With PBEsol+D3(BJ), we obtain for HI$_2$Rb (space group I4/mcm) a bulk modulus B of 14 GPa.
With DFT (r2SCAN), we obtain for CuInPt$_2$ (space group Fm$\bar{3}$m) an electronic DOS in a window of about ±0.2 eV centered on the Fermi energy of 0.420 states/eV per atom, a ⟨v$_F$⟩ of 7.832 10⁵ m/s, an intraband plasma frequency ω$_p$ (isotropic average) of 7.268 eV, a direction-averaged resistivity scaling figure of merit (ρ$_{0λ}$) of 8.376 10⁻¹⁶ Ω m² and a total-energy difference E − E_I4/mmm of 79.05 meV/atom.
Calculations on BaO$_6$Sc$_2$Sn (space group R3) with DFT (PBEsol) yield a volume of 13.2 Å³/atom.
With hybrid DFT (HSE06), we obtain for O$_5$Ta$_2$ (space group Pmmn) (under 5 GPa) a computed direct gap E$_g$,dir of 4.235 eV. As measured, O5Ta2 (Amm2) at ambient pressure has a band gap of 4.0 eV (powder, diffuse reflectance).
Calculations on BaScSe$_2$ (space group R$\bar{3}$m) with DFT (PBEsol) yield a ρ(300 K) of 24.4 uOhm cm.
With r2SCAN+SOC, we obtain for SbNbO4 (space group Cmc21) (-0.8% biaxial strain in the (001) plane) a computed direct gap E$_g$,dir of 2.735 eV. Experiment gives unstrained SbNbO4 (Pna21) a band gap of 3.1 eV (powder).
With DFT (r2SCAN), we obtain for AlBa$_2$O$_6$Ta (space group Fm$\bar{3}$m) a softest optical mode frequency at q = 0 (negative if unstable) of 140.6 1/cm, a mean high-frequency relative permittivity of 4.313, a n$_∞$ (orientational average) of 2.077 and an optical anisotropy Δn (n$_e$ − n$_o$) of 0.000.
Calculations on MgCd3O4 (space group P-43m) (-0.75% uniaxial strain along [110]) with DFT (PBEsol) yield a softest optical mode frequency at q = 0 (negative if unstable) of 75.55 1/cm.
Calculations on ordered Si$_{0.5}$Ge$_{0.5}$ (space group P$\bar{6}$m2) (under 1.5 GPa) with DFT (r2SCAN) yield a volumetric strain of -1.679 %.
With HSE06+D3, we obtain for Se2S (space group C2) (+0.5% biaxial strain in the (010) plane) (remark: without LO-TO splitting) a highest Γ-point phonon frequency of 371 1/cm.
With hybrid DFT (HSE06), we obtain for Ac$_2$O$_3$ (space group P$\bar{3}$m1) (under 8 GPa) (remark: without LO-TO splitting) a highest Γ-point phonon frequency of 448 1/cm.
With PET-OMat-S (machine-learned potential), we obtain for Cu$_2$Nb (space group I4/mmm) a volume of 14.0 Å³/atom.
With vdW-DF-cx, we obtain for Pb$_2$Zr (space group P2$_1$/m) an electronic DOS in a window of about ±0.4 eV centered on the Fermi energy of 0.435 states/eV per atom.
With DFT (r2SCAN), we obtain for ordered Ga$_{0.4}$Al$_{0.6}$N (space group Imm2) (under 5 GPa) a softest optical mode frequency at q = 0 (negative if unstable) of 140.8 1/cm, a κ$_l$,avg (300 K) of 117.3 W/(m K) and an isotopically pure lattice thermal conductivity κ$_{pure}$ at room temperature, averaged over x, y and z of 124.3 W/(m K).
Calculations on BiSe$_3$Sr (space group C2/m) with WC (remark: doubtful: it includes the strain energy of another functional's geometry) yield an E$_{form}$ of -0.90 eV per atom.
Calculations on anatase (O$_2$Ti) (+1.5% shear, axes [001] and [100]) with DFT (PBEsol) (remark: without LO-TO splitting) yield a highest Γ-point phonon frequency of 619 1/cm. When unstrained O2Ti (anatase, I41/amd) is measured, the highest zone-centre phonon is 639 cm⁻¹ (powder, Raman).
With DFT (PBEsol), we obtain for AlAs$_3$Ga$_2$ (space group Cmc2$_1$) a bulk modulus B of 70 GPa.
Calculations on Al$_5$Ta$_3$ (space group Pmmm) with TPSS yield an electronic DOS in a window of about ±0.2 eV centered on the Fermi energy of 0.490 states/eV per atom.
With DFT (PBEsol), we obtain for I$_3$K$_2$Na (space group I4/mmm) (remark: without LO-TO splitting) a highest Γ-point phonon frequency of 123 1/cm.
With DFT (PBEsol), we obtain for AsLiRu (space group P$\bar{6}$2m) a bulk modulus B of 126 GPa.
Calculations on Ga2Al2N3P (space group P3m1) (+1.6% uniaxial strain along [1-100]) with PET-OMat-S (machine-learned potential) yield a volume of 13.2 Å³/atom.
With DFT (r2SCAN), we obtain for Ta3Ni (space group Pm-3n) an electron-phonon interaction constant lambda of 0.778 and an electron mean free path λ (300 K) of 2.694 nm.
With r2SCAN+SOC, we obtain for Co4N (space group Pm-3m) (+3% biaxial strain in the (111) plane, other dimensions held) a net magnetization of 1.37 μ_B/atom.
Calculations on CsNaTe (space group P-6m2) with DFT (PBEsol) yield a volume of 41.4 Å³/atom.